{"compound": "Nd4O4Se3", "space_group": "Amm2, No. 38", "expt.": "band gap 1.9 eV (powder, diffuse reflectance)", "method": "HSE06", "remark": "4f levels left out", "theoretical smallest direct gap [eV]": 2.24}
{"compound": "WZ InP", "expt.": "InP (P63mc): hole mass 0.81 m_e (nanostructure, along c, magneto-photoluminescence up to 29 T)", "method": "r²SCAN+rVV10, averaged at 300 K", "average effective mass of holes [m₀]": 0.70}
{"compound": "Ag2GeSe2S", "space_group": "Cmc21, No. 36", "method": "HSE06", "theoretical band-gap energy [eV]": 1.1}
{"compound": "VMo3Sb4O4F36", "space_group": "P1, No. 1", "method": "r²SCAN+rVV10", "volume per atom [Å^3/atom]": 14}
{"compound": "Zr5BN4", "space_group": "I4/m, No. 87", "method": "r²SCAN", "remark": "−1.55 eV on another face", "r²SCAN adsorption energy of OH [eV]": -1.331}
{"compound": "Ti4GaN2", "space_group": "Cmcm, No. 63", "system": "Ni at an interstitial site", "method": "r²SCAN", "binding energy E_b of one inserted Ni atom [eV]": -2.64, "volume occupied by a single inserted Ni atom [Å³]": 13.5, "M_tot(host cell + one Ni atom) − M_tot(host cell) [μB]": 0.00}
{"compound": "IrP3O9", "space_group": "P-1", "method": "HSE06", "theoretical smallest direct gap [eV]": 4.28, "theoretical E_g^SOC [eV]": 4.10}
{"compound": "Zn15PdO16", "space_group": "P1, No. 1", "method": "r²SCAN", "formation energy per atom [eV/atom]": -1.5}
{"compound": "α-ZnP2", "space_group": "P43212", "system": "interstitial Na", "method": "a hydrogen-like model (on r²SCAN's band mass)", "remark": "a hydrogen-like estimate", "donor level below the CBM (DD-RSH-CAM) [eV]": 0.16, "min(E_T − E_V, E_C − E_T) for the deepest defect level in DD-RSH-CAM [eV]": 0.16}
{"compound": "Sr2IrTaO6", "space_group": "C2/m, No. 12", "system": "(100) surface plane", "method": "r²SCAN", "remark": "may be polar", "surface energy per unit area [J m-2]": 1.5}
{"compound": "V5Mn4Os", "space_group": "P4/mmm, No. 123", "method": "GGA-PBEsol", "average surface energy of the equilibrium crystal shape [J m-2]": 3.45, "equilibrium crystal shape (ECS) flatness": 1, "elongation ratio of the Wulff shape": 1.01, "sphericity (Wulff construction)": 0.96, "formation energy E_f of 5 nm NPs [eV/atom]": 0.036}
{"compound": "NaF", "space_group": "F-43m, No. 216", "expt.": "NaF (Fm-3m): cohesive energy 760 kJ/mol, or 3.94 eV per atom (atomization energy of the solid, per formula unit); NaF (cubic, Fm-3m): density 2.79 g/cm³ (single crystal, 298 K)", "method": "r²SCAN", "density [g/cm3]": 2.15, "decomposition energy (negative if stable) [meV atom⁻¹]": 138, "energy of cohesion [eV/atom]": 3.79}
{"compound": "Fe3Co4", "space_group": "I4/mmm", "system": "(110) surface", "method": "r²SCAN", "E_ad (intact H2O, r2SCAN) [eV]": -0.56}
{"compound": "Sn3O4", "space_group": "P21/c, No. 14", "system": "(100) surface plane", "method": "the study of adsorption in HSE06 (starting from r²SCAN+rVV10's structures)", "energy of adsorption of CO from the Heyd–Scuseria–Ernzerhof (HSE06) functional [eV]": -0.03}
{"compound": "chalcopyrite AgAlS2", "space_group": "I-42d", "system": "(110) surface", "method": "r²SCAN+rVV10", "surface energy per unit area [J m-2]": 0.7}
{"compound": "La4Ga3Ge", "space_group": "Pmm2", "method": "r²SCAN", "remark": "the magnetic order is undecided", "max. atomic moment [μB]": 0.17, "magnetization [T]": 0.07, "abs(P(E_F)) [%]": 43}